Computed values

crystal; space group; system; experiment; theory; remark; calculated VBM–CBM gap [eV]
Ca2SrCl6; P-62m; on the lattice of Ca2SrBr6; -; HSE; -; 5.53
K2Ba2BiSb (potassium barium bismuth antimonide); No. 115; -2.25% equibiaxial strain in (100); -; HSE; -; 1.48
YSc3Ga2N6 (yttrium scandium gallium nitride); No. 10; lattice parameters set to YSc3In2N6 values; -; HSE; -; 1.48
Al2Ag2TeSe3; No. 5; -; -; HSE; -; 2.17
Ba3As2O8; No. 166; -; -; HLE17; -; 5.02
Zr2MoS6 (zirconium molybdenum sulfide); No. 12; -; -; r²SCAN; -; 0.00
ordered Ge0.75Si0.25; No. 156; -; -; N12-SX; -; 0.78
Bi2Sb4O8Se; No. 2; -; -; r²SCAN; -; 1.98
V3Au5; Amm2; on the lattice of V3Ir5; -; r²SCAN; doubtful; 0.00
ZnAl2O4 spinel; Fd-3m; -3% biaxial strain in the (110) plane; -; optB88-vdW; -; 4.08
Ca2LiPSe; No. 123; -; -; GW (G0W0@r2SCAN); -; 2.56
alpha-beryllium monoxide; -; -; band gap 10.6 eV (wurtzite); DFT-LDA; -; 7.55